DFT results

At the PET-OMAD-S+D3(BJ) (machine-learned potential) level, Sr2GeSiN4 (space group I-4) shows a minimum optical phonon frequency ω_min at the Γ point (imaginary modes negative) of 129.8 cm-1.
According to DFT-PBEsol, intermetallic Zr2PtAu (space group P4/mmm) has a ρ_calc of 13.03 g cm⁻³, a mean nearest-neighbour distance of 2.925 angstrom, a unit-cell parameter a of 4.290 angstrom, a c of 3.977 angstrom and an average distance from the Pt site to its 12 nearest neighbors of 2.961 angstrom.
According to BEEF-vdW, Na3AuO (sodium gold oxide) (space group Pm-3m) (ε_biax = +2% in the (001) plane) has a volume per atom of 20.5 A^3/atom.
At the DFT-PBEsol level, InAl3Sb2P2 (space group P3m1) shows a volume per atom of 25.8 A^3/atom.
At the MVS level, Hg5S3Te2 (space group I-4m2) shows a computed min. direct gap of 0.518 eV.
According to DFT-HSE06, CdInPS (space group R3m) has a volume per atom of 25.6 A^3/atom.
At the DFT-PBEsol level, Zn2Al (space group Cmcm) shows an electronic density of states near the Fermi level (within about 0.4 eV) of 0.290 states/eV per atom and a Γ-point frequency of the computational cell's topmost phonon branch of 332.3 cm-1.
According to PET-OMat-S (machine-learned potential), Mg3BN3 (magnesium boronitride) (space group P4/mmm) has an arithmetic mean of the Voigt and Reuss shear moduli of 53.75 GPa, an E_VRH of 138.8 GPa, a C11 of 244.8 GPa, a C12 of 27.16 GPa, a C13 of 56.51 GPa and a C33 of 229.3 GPa.
According to HSEsol, KBeAs (potassium beryllium arsenide) (space group P-6m2) (fixed KBeP cell) has a computed E_gap of 1.44 eV.
According to r2SCANh, ZnCN2 (zinc carbodiimide) (space group I-42d) (under 6 GPa) has a computed min. direct gap of 5.037 eV.
According to DFT-r2SCAN, K4CuP2S8 (space group P-1) has a volume per atom of 26.2 A^3/atom.
According to DFT-PBEsol, intermetallic LaPt2Ga (space group R-3m) has a Debye temperature Θ_D from the average sound velocity of 212.1 K.
According to SevenNet-l3i5 (machine-learned potential), Hf2Zr2CN3 (space group P3m1) (remark: without LO-TO splitting) has a maximum zone-center phonon frequency (no LO-TO splitting) of 700 cm-1.
At the evGW0@r2SCAN level, MgO (magnesium monoxide) (uniaxially strained by -1% along [001]) shows a computed E_gap of 8.24 eV. Experimentally, unstrained MgO (rocksalt, Fm-3m) has a band gap of 7.77 eV (300 K).
According to DFT-HSE06, β-tungsten diphosphide (ε_biax = -2% in the (100) plane) has a volume per atom of 14.1 A^3/atom. In the lab, unstrained WP2 (Cmc21) shows a volume of 14.64 Å³/atom (diffraction).
According to rev-vdW-DF2, HfSnSSe3 (space group P3m1) (at 1 GPa) has a computed min. direct gap of 1.207 eV.
At the DFT-HSE06 level, KBrCl2 (space group P6_3/mmc) shows a computed E_gap of 3.70 eV.
According to DFT-HSE06, CaLuTeSe (space group R3m) has an electronic density of states near the Fermi level (within about 0.2 eV) of 0.335 states/eV per atom and a Fermi-surface average of v_F of 6.643 10⁵ m/s.
According to DFT-PBEsol, Rb2MgSnSe4 (space group I-4) has a computed min. direct gap of 1.826 eV.
At the DFT-HSE06 level, BaZnO2 (space group P3121) (-3.6% uniaxial strain along [0001]) shows a computed min. direct gap of 4.106 eV.
At the EAM (force field) level, intermetallic Pt2Cu3Al3 (space group P-62m) (remark: without LO-TO splitting) shows a maximum zone-center phonon frequency (no LO-TO splitting) of 331 cm-1.
At the WC level, Mg3Pt2ZnSi2 (magnesium platinum zinc silicide) (space group P3m1) shows an electronic density of states near the Fermi level (within about 0.2 eV) of 0.284 states/eV per atom.
At the DFT-PBEsol level, half-Heusler YNiBi (under 2 GPa) shows a volume per atom of 21.3 A^3/atom.
At the DFT-r2SCAN level, LaScSi (space group P4/nmm) shows an electronic density of states near the Fermi level (within about 0.2 eV) of 1.442 states/eV per atom, a direction-averaged ω_p of 2.508 eV, an ab-plane unscreened plasma frequency of 2.080 eV, a free-carrier plasma energy in the c direction of 3.196 eV, a directionally averaged resistivity–mean free path product of 16.85 10⁻¹⁶ Ω m² and a bulk resistivity × MFP, basal plane of 18.68 10⁻¹⁶ Ω m².
According to HSE06+BSE, SiO2 (space group P6322) (+2.4% uniaxial strain along [0001]) has a binding energy of the lowest zero-momentum exciton of 1.341 eV and a refractive index at 589 nm including excitonic effects of 1.509. Experiment gives unstrained SiO2 (quartz) a refractive index of 1.544 (at 589 nm, single tabulated index). Experiment gives unstrained SiO2 (α-quartz, P3121) an exciton binding energy of 0.6 eV (single crystal, approximate, absorption edge minus first exciton peak).
At the DFT-r2SCAN level, W2V3C5 (tungsten vanadium carbide) (space group P-6m2) shows a formation enthalpy of -0.21 eV atom⁻¹.
At the DFT-PBEsol level, HfTa2Mo (space group P4/mmm) shows a formation enthalpy of -0.03 eV atom⁻¹.
According to r2SCAN+D3(BJ), Sc2GeTe4 (space group R-3m) has a formation enthalpy of -0.36 eV atom⁻¹.
According to PBEsol+DMFT, SrTiO3 (space group R-3) has a computed E_gap of 4.86 eV. In experiments on SrTiO3 (perovskite, Pm-3m), the band gap is 3.25 eV (ellipsometry).
According to DFT-r2SCAN, RbI2 (space group C2/m) has a minimum optical phonon frequency ω_min at the Γ point (imaginary modes negative) of 16.69 cm-1, a relative permittivity ε_r (electronic contribution, averaged over directions) of 4.200 and a mean long-wavelength refractive index of 2.050.
According to PET-OMat-S (machine-learned potential), YAuS2 (yttrium gold sulfide) (space group R-3m) has a formation enthalpy of -1.34 eV atom⁻¹.
According to DFT-PBEsol, Sc2GaAl2N5 (space group R-3m) has a formation enthalpy of -1.34 eV atom⁻¹.